Computed values

When ordered Ga₀.₂₅Sc₀.₇₅N (space group P4̄3m) is calculated with PET-OMat-S (machine-learned potential) (remark: without LO-TO splitting), the maximum zone-center phonon frequency (no LO-TO splitting) is 616 cm^-1.
When a two-dimensional structure of ordered WSe₀.₅Te₁.₅ is calculated with Stillinger-Weber (force field) (remark: without LO-TO splitting), the maximum zone-center phonon frequency (no LO-TO splitting) is 322 cm^-1.
We ran DFT-r2SCAN on lanthanum oxychloride (space group P4/nmm) (on the lattice of YOCl) (remark: without LO-TO splitting) and found that its maximum zone-center phonon frequency (no LO-TO splitting) is 526 cm^-1.
We ran MACE-MPA-0 (machine-learned potential) on MgMnSSe (space group R3m) (remark: not the ground state; without LO-TO splitting) and found that its maximum zone-center phonon frequency (no LO-TO splitting) is 251 cm^-1.
We ran PET-OMat-S (machine-learned potential) on CdBaOSe (space group Cmcm) (remark: without LO-TO splitting) and found that its maximum zone-center phonon frequency (no LO-TO splitting) is 521 cm^-1.
When ordered Mg₀.₅Cd₀.₅S (space group R3̄m) (+1.5% biaxial strain in the (0001) plane, other dimensions held) is calculated with DFT-PBE (remark: without LO-TO splitting), the maximum zone-center phonon frequency (no LO-TO splitting) is 262 cm^-1.
We ran DFT-PBEsol on a two-dimensional structure of MoSeTe (+4.8% biaxial strain in its plane) (remark: without LO-TO splitting) and found that its maximum zone-center phonon frequency (no LO-TO splitting) is 311 cm^-1.
When marcasite-type RuAs2 (space group Pnnm) (+2% biaxial strain in the (001) plane) is calculated with DFT-r2SCAN (remark: without LO-TO splitting), the maximum zone-center phonon frequency (no LO-TO splitting) is 284 cm^-1.
When Ni₃PtCo₃Mn (space group P4̄m2) is calculated with MACE-MPA-0 (machine-learned potential) (remark: without LO-TO splitting), the maximum zone-center phonon frequency (no LO-TO splitting) is 233 cm^-1.
When a two-dimensional structure of GeBi₂Te₄ is calculated with DFT-PBEsol (remark: without LO-TO splitting), the maximum zone-center phonon frequency (no LO-TO splitting) is 159 cm^-1.
When PbSi₅C₆ (space group P31m) is calculated with PET-OMAD-S+D3(BJ) (machine-learned potential) (remark: without LO-TO splitting), the maximum zone-center phonon frequency (no LO-TO splitting) is 888 cm^-1.
We ran DFT-r2SCAN on tetragonal PbTiO3 (space group P4mm) (+1% biaxial strain in the (001) plane) (remark: without LO-TO splitting) and found that its maximum zone-center phonon frequency (no LO-TO splitting) is 720 cm^-1. Experiment gives unstrained PbTiO3 (tetragonal, P4mm) a highest zone-centre phonon of 794 cm⁻¹ (single crystal, A1(LO3) mode, Raman).
We ran PBE+D3 on InAlC (space group F-43m) (remark: without LO-TO splitting) and found that its maximum zone-center phonon frequency (no LO-TO splitting) is 209 cm^-1.
When WSSe (space group P3̄m1) (+1.5% uniaxial strain along [11-20]) is calculated with PBE+D3(BJ) (remark: without LO-TO splitting), the maximum zone-center phonon frequency (no LO-TO splitting) is 418 cm^-1. Experiment gives WSSe (P3m1) a highest zone-centre phonon of 422 cm⁻¹ (film, 1 layer, 10 K, Raman).
We ran MACE-MPA-0 (machine-learned potential) on InScAl₂N₄ (space group P2/m) (remark: without LO-TO splitting) and found that its maximum zone-center phonon frequency (no LO-TO splitting) is 612 cm^-1.
When 4H-SiC (space group P63mc) (at 6 GPa) is calculated with DFT-PBEsol (remark: without LO-TO splitting), the maximum zone-center phonon frequency (no LO-TO splitting) is 936 cm^-1. In experiments on SiC (3-layer polytype, F-43m) at ambient pressure, the highest zone-centre phonon is 795 cm⁻¹ (Raman).
When W2MoS9 (space group Cmmm) is calculated with PET-MAD-S 1.6 (machine-learned potential) (remark: without LO-TO splitting), the maximum zone-center phonon frequency (no LO-TO splitting) is 449 cm^-1.
We ran SevenNet-0 (machine-learned potential) on ordered Sn₀.₂₅Ge₀.₇₅S (space group Cmmm) (remark: without LO-TO splitting) and found that its maximum zone-center phonon frequency (no LO-TO splitting) is 221 cm^-1.
We ran WC on BiPb (space group Fm3̄m) (remark: without LO-TO splitting) and found that its maximum zone-center phonon frequency (no LO-TO splitting) is 74 cm^-1.
When Cd₂MgSTe₂ (space group Imm2) is calculated with PET-OMat-S (machine-learned potential) (remark: without LO-TO splitting), the maximum zone-center phonon frequency (no LO-TO splitting) is 285 cm^-1.
When ordered Sc₀.₇₅In₀.₂₅N (space group P4/mmm) is calculated with DFT-r2SCAN (remark: without LO-TO splitting), the maximum zone-center phonon frequency (no LO-TO splitting) is 630 cm^-1.
We ran AM05 on cesium chloride (space group Pm3̄m) (-4.5% biaxial strain in the (110) plane, other dimensions held) (remark: without LO-TO splitting) and found that its maximum zone-center phonon frequency (no LO-TO splitting) is 128 cm^-1. As measured, CsCl (Pm-3m) has a highest zone-centre phonon of 101 cm⁻¹ (film, far-infrared transmission).
When scheelite lanthanum niobate (at 3 GPa) is calculated with PET-MAD-S 1.6 (machine-learned potential) (remark: without LO-TO splitting), the maximum zone-center phonon frequency (no LO-TO splitting) is 766 cm^-1. As measured, LaNbO4 (C2/c) has a highest zone-centre phonon of 803 cm⁻¹ (at room temperature, by Raman spectroscopy, on a polycrystal).
When ordered Mg₀.₂₅Zn₀.₇₅O (space group P3m1) (-3% uniaxial strain along [0001]) is calculated with DFT-PBEsol (remark: without LO-TO splitting), the maximum zone-center phonon frequency (no LO-TO splitting) is 581 cm^-1.
When cubic strontium chloride is calculated with DFT-PBE (remark: without LO-TO splitting), the maximum zone-center phonon frequency (no LO-TO splitting) is 171 cm^-1.
When YScGaN3 (space group Imm2) (on the lattice of YScInN3) is calculated with DFT (LDA) (remark: without LO-TO splitting), the maximum zone-center phonon frequency (no LO-TO splitting) is 535 cm^-1.
We ran GFN1-xTB (tight binding) on ordered AlP₀.₂₅As₀.₇₅ (space group P3m1) (remark: without LO-TO splitting) and found that its maximum zone-center phonon frequency (no LO-TO splitting) is 414 cm^-1.
When Al₃PAs₂ (space group Imm2) (at 1.5 GPa) is calculated with GFN1-xTB (tight binding) (remark: without LO-TO splitting), the maximum zone-center phonon frequency (no LO-TO splitting) is 420 cm^-1.
We ran DFT (LDA) on AlGaInAs₃ (space group P3m1) (remark: without LO-TO splitting) and found that its maximum zone-center phonon frequency (no LO-TO splitting) is 367 cm^-1.
We ran PET-OMat-S (machine-learned potential) on cesium bismuth molybdate (space group P3̄m1) (remark: without LO-TO splitting) and found that its maximum zone-center phonon frequency (no LO-TO splitting) is 881 cm^-1.
When AlGa₂As₂Sb (space group Imm2) is calculated with PET-MAD-S 1.6 (machine-learned potential) (remark: without LO-TO splitting), the maximum zone-center phonon frequency (no LO-TO splitting) is 355 cm^-1.
When AlGaB₂N₄ (space group Amm2) is calculated with SevenNet-l3i5+D3(BJ) (machine-learned potential) (remark: without LO-TO splitting), the maximum zone-center phonon frequency (no LO-TO splitting) is 917 cm^-1.